Simulation summary

InGaN2 (space group P3m1)
functional: GGA-PBE
E_form: -0.12 eV atom⁻¹

TiTaCr2N4 (space group P2/m), at 2.5 GPa
functional: GGA-PBE
electronic density of states near the Fermi level (within about 0.2 eV): 0.391 states/eV per atom
spin polarization near EF: -24.94 %
largest atomic spin magnetic moment: 2.149 μ_B

rock-salt yttrium monosulfide (space group Fm-3m), at 3 GPa
functional: WC
average volume per atom: 19.9 Å³ per atom
lab value: YS (Fm-3m) at ambient pressure: volume = 20.65 Å³/atom (diffraction)

YDy3Ni4Sb4 (space group P-43m), at 12 GPa
functional: r²SCAN
average volume per atom: 19.1 Å³ per atom

Ba2RuSnO6 (space group P4/mmm)
functional: MACE-MPA-0 (machine-learned potential)
frequency of the lowest Γ-point optical mode (negative values denote imaginary frequencies): 83.60 1/cm

MgPbSSe (space group R3m)
functional: GW (G₀W₀@PBE)
theoretical minimum direct band gap: 1.702 eV

NaMnAsO4 (space group Pnma)
functional: GGA-PBE
remark: not the ground state
average volume per atom: 13.2 Å³ per atom
lab value: volume = 12.76 Å³/atom (diffraction)

Li4Ag2ZnGe (space group R3m), +1.5% uniaxial strain along [0001]
functional: SevenNet-0 (machine-learned potential)
average volume per atom: 16.0 Å³ per atom

B2 TiCo
functional: PW91
net spin moment: 0.43 μB per atom

InGa2AlSb4 (space group R3m)
functional: GGA-PBEsol
remark: doubtful
G_VRH: 25.07 GPa
aggregate Young's modulus Y (VRH): 64.29 GPa
C11: 84.25 GPa
C12: 35.15 GPa
C13: 26.93 GPa
C33: 96.69 GPa

Ga2TeSe, atomically thin sheet
functional: r²SCAN
direction-averaged hole mass mh (harmonic mean): 0.207 m_0
average in-plane Young's modulus Y2D: 70.79 N/m

YPb2TaO6 (space group P4/mmm)
functional: GGA-PBE
frequency of the lowest Γ-point optical mode (negative values denote imaginary frequencies): -247.8 1/cm

ScAlP2 (space group P3m1)
functional: PET-OMAD-S (machine-learned potential)
average volume per atom: 22.9 Å³ per atom

HgMg2SeTe2 (space group I-4m2), on the lattice of HgCd2SeTe2
functional: GGA-PBE
average distance from each atom to its closest neighbor: 2.780 Å
mean Mg-site bond distance (CN = 4): 2.771 Å

A15 Mo3Ir
functional: GGA-PBEsol
average volume per atom: 15.0 Å³ per atom

Cu2MnGeS4 (space group Pmn2_1)
functional: TASK
remark: doubtful
effective mass of electrons: 1.28 m_0

InGaS2 (space group P63mc), +1.5% biaxial strain in the (0001) plane
functional: PBE0@PBE
theoretical bandgap: 2.21 eV

PdNi (space group Pmmn), spins alternating (010) planes
functional: LDA
remark: doubtful
electronic density of states near the Fermi level (within about 0.4 eV): 1.871 states/eV per atom

Nb3Mo3NiAl (space group Pmm2)
functional: vdW-DF-C09
average volume per atom: 15.5 Å³ per atom

Zr6FeTe2 (space group P-62m), +0.75% shear strain between [0001] and [11-20]
functional: r²SCAN
average distance from each atom to its closest neighbor: 2.800 Å
minimum first-shell distance around Zr: 2.580 Å
d_max from Zr to its first coordination shell: 3.605 Å

PtCu5 (space group C2/m)
functional: vdW-DF
electronic density of states near the Fermi level (within about 0.2 eV): 0.318 states/eV per atom

Y6InAlN8 (space group C2/m)
functional: GGA-PBEsol
frequency of the lowest Γ-point optical mode (negative values denote imaginary frequencies): -28.96 1/cm

GaAl3As3Bi (space group R3m)
functional: PET-MAD-S 1.6+D3(BJ) (machine-learned potential)
remark: without LO-TO splitting
highest Γ-point phonon frequency: 379 1/cm

CuGaS2 (space group P4/mmm), -2.4% uniaxial strain along [001]
functional: PBE+D3(BJ)
average lateral strain: 0.542 %